First-principles data

crystal	symmetry	system	method	remark	result	experiment
hexagonal zirconium(II) oxide	P-62m	under biaxial strain of +1.5% in the (0001) plane, other dimensions fixed	DFT-HSE06	-	density of states within about 0.2 eV of the Fermi level 0.025 states/eV per atom	-
Ag7Zn3	C2/m	(001) plane strained biaxially by -2%	DFT-HSE06	-	density of states within about 0.2 eV of the Fermi level 0.228 states/eV per atom; energy relative to the unstrained cell 4.748 meV/atom; mean in-plane stress, positive in tension -2.209 GPa	-
LaSi2SrZn2	P-3m1	(0001) plane strained biaxially by +2.25%	SG4	-	density of states within about 0.2 eV of the Fermi level 0.427 states/eV per atom; energy relative to the unstrained cell 9.950 meV/atom; mean in-plane stress, positive in tension 3.128 GPa	-
AgIr8	I4/mmm	-	HSE12s	-	density of states within about 0.2 eV of the Fermi level 0.643 states/eV per atom	-
Ge2Pt2Zn	P-3m1	8 GPa	DFT-HSE06	-	density of states within about 0.2 eV of the Fermi level 0.213 states/eV per atom; shear modulus (Hill average) 40.22 GPa; Young's modulus (Hill average) 112.3 GPa; elastic constant C11 206.1 GPa; elastic constant C12 141.7 GPa; elastic constant C13 170.1 GPa	-
Hf6N2TiZr	P4/mmm	-	DFT-PBEsol	-	density of states within about 0.2 eV of the Fermi level 0.831 states/eV per atom; shear modulus (Hill average) 89.19 GPa; Young's modulus (Hill average) 225.1 GPa; elastic constant C11 259.5 GPa; elastic constant C12 107.0 GPa; elastic constant C13 107.2 GPa	-
neodymium copper oxide	I4/mmm	-	DFT-PBEsol	-	density of states within about 0.2 eV of the Fermi level 1.673 states/eV per atom; spin polarisation near the Fermi level 95.40 %; largest spin moment on one atom 2.716 μB	ordered moment = 1.3 μB (for Nd, roughly, at 0.4 K, by neutron scattering, on a single crystal)
Al5CuFeLa	Imm2	sheared by +6.75% between the [001] and [010] axes	SCAN	-	density of states within about 0.2 eV of the Fermi level 0.482 states/eV per atom	-
BaNiP4Pd	I-4m2	uniaxial strain ε = -1% along [100]	DFT-HSE06	-	density of states within about 0.2 eV of the Fermi level 0.237 states/eV per atom; energy relative to the unstrained cell 0.145 meV/atom; uniaxial stress, positive in tension -0.443 GPa	-
Ag2Al4CuIr	P3m1	-	DFT-r2SCAN	-	density of states within about 0.2 eV of the Fermi level 0.213 states/eV per atom	-
Au6InLa2	Fm-3m	using the Sr2Au6In cell parameters	vdW-DF3-opt2	doubtful	density of states within about 0.2 eV of the Fermi level 0.535 states/eV per atom	-
rocksalt copper(II) oxide	-	-	DFT (LDA)	-	density of states within about 0.2 eV of the Fermi level 0.677 states/eV per atom; mean Fermi velocity 4.956 10⁵ m/s; shear modulus (Hill average) 60.40 GPa; Young's modulus (Hill average) 166.9 GPa; elastic constant C11 327.8 GPa; elastic constant C12 189.4 GPa	CuO (C2/c): shear modulus = 47 GPa (polycrystal, measured elastic data extrapolated to full density), Young's modulus = 125 GPa (polycrystal, measured elastic data extrapolated to full density)
HfZrCo4	F-43m	-	DFT-HSE06	-	density of states within about 0.2 eV of the Fermi level 0.736 states/eV per atom	-
CuZr	Cmcm	-	DFT-PBEsol	-	density of states within about 0.2 eV of the Fermi level 0.967 states/eV per atom; mean Fermi velocity 2.349 10⁵ m/s; energy relative to the Cm structure 5.84 meV/atom	-
CoP2U	P4/nmm	+3% strain along the [001] axis, no transverse cell relaxation	DFT-r2SCAN	-	density of states within about 0.2 eV of the Fermi level 0.663 states/eV per atom; spin polarisation near the Fermi level 59.40 %; largest spin moment on one atom 2.150 μB	-
MoTi2Zn2Zr	Cmmm	uniaxial strain ε = -3% along [001]	DFT-PBEsol	-	density of states within about 0.2 eV of the Fermi level 0.854 states/eV per atom; energy relative to the unstrained cell 4.861 meV/atom; uniaxial stress, positive in tension -3.144 GPa	-